{"compound": "AlCeIr", "space_group": "Pnma, orthorhombic", "method": "r2SCAN", "remark": "the magnetic order is undecided", "largest atomic moment [μB]": 0.56, "magnetisation [T]": 0.00, "size of the spin polarisation at Fermi level [%]": 0.0, "lead of parallel spins over the best other order [meV per magnetic atom]": -1}
{"compound": "Cl5HMn2Rb2", "space_group": "P4/mmm, tetragonal", "method": "r2SCAN+U+rVV10", "largest atomic moment [μB]": 3.85, "magnetisation [T]": 0.00, "lead of parallel spins over the best other order [meV per magnetic atom]": -37}
{"compound": "MnPPt5", "space_group": "P4/mmm, tetragonal", "method": "r2SCAN", "largest atomic moment [μB]": 4.20, "magnetisation [T]": 0.52, "size of the spin polarisation at Fermi level [%]": 19, "lead of parallel spins over the best other order [meV per magnetic atom]": 8, "experimental value": "ordered moment 3.051 μB (for Mn, 9 K, powder neutron diffraction), saturation moment per atom 0.6414 μB (layered tetragonal, single crystal, in a saturating field, 2 K, magnetisation)"}
{"compound": "Ag2Fe2TeSe3", "space_group": "C2", "method": "HSE06", "largest atomic moment [μB]": 3.71, "magnetisation [T]": 0.00}